trigonal In1 N3 Sc1 Y1(11-20) in P3m1, thickness t = 8.4 Å by HSE06 => calculated electronic band gap 1.5 eV
InGa2Al3P6 in Cm, neutral Al vacancy (site 3 of 3), 36-atom cell, from the pure elements by PBE+D3 (remark: doubtful: it includes the strain energy of another functional's geometry) => energy of formation 3.4 eV
orthorhombic Al1 B1 Ga1 P3 in Imm2 by PBEsol => unit-cell parameter a 3.583 Å, cell length b 3.601 Å, c 15.90 Å, crystal density 3.245 g/cm3, average nearest-neighbor distance 2.193 Å, shortest nearest-neighbor distance 2.080 Å
rutile SnO2(100) in P4_2/mnm, thickness t = 9.5 Å by HSE06@PBE => calculated electronic band gap 3.0 eV [observed: bulk SnO2 (P42/mnm): band gap = 3.6 eV (300 K, optical)]
rhombohedral Al1 Ga4 N3 P2 in R3m by LDA => D(E) averaged from about 0.2 eV below to about 0.2 eV above E_F 0.046 states/eV per atom
tetragonal IrV(110), thickness t = 5.8 Å by r2SCAN => D(E) averaged from about 0.2 eV below to about 0.2 eV above E_F 1.174 states/eV per atom
Ba3NAs in Pm-3m by vdW-DF-cx => V/N 31 Å³/atom
trigonal ordered In0.5Ga0.25Al0.25Sb in P3m1, neutral antimony-on-gallium antisite (Sb_Ga), 32-atom simulation cell, with respect to the elemental phases by PBE+D4 => energy of formation 1.4 eV